DFT results

Task: estimate the GGA-PBEsol result for the (11-20) surface of MgZrO3 (space group R-3) (10.7 Å film).
Answer: calculated smallest direct gap 3.499 eV

Experiment gives Cd0.6Mg0.4Te (alloy, F-43m) a band gap of 2.35 eV (film, 5 K).
Task: estimate the HSE result for the (100) surface of Mg2Cd3Te5 (space group Imm2) (film thickness 6.9 Å).
Answer: calculated smallest direct gap 2.664 eV

Q: What does HSE give for Ta2SnO6 (space group C2/m)?
A: The calculated smallest direct gap is 3.926 eV.

Task: estimate the HSE result for the (11-20) surface of Hg2ZnSe3 (space group P3m1) (film thickness 8.4 Å).
Answer: calculated smallest direct gap 1.656 eV

Task: estimate the HSE06+D3(BJ) result for Ga6Se5S (space group Cm).
Answer: calculated smallest direct gap 1.967 eV and hole mass (harmonic mean over directions) 0.351 m_e

Q: What does HSE give for the (11-20) surface of InGa4As3Sb2 (space group R3m) (film thickness 6.3 Å)?
A: The calculated smallest direct gap is 0.934 eV.

Task: estimate the HISS result for the (11-20) surface of SrHfP2 (space group R3m) (film thickness 7.6 Å).
Answer: calculated smallest direct gap 1.207 eV

As measured, Ga3AlN4 (alloy, P63mc) has a band gap of 3.95 eV (film, 106 nm, 300 K, spectroscopic ellipsometry).
Q: What does GGA-PBEsol give for the (010) surface of Ga3AlN4 (space group Cm) (film thickness 7.9 Å)?
A: The calculated smallest direct gap is 1.946 eV.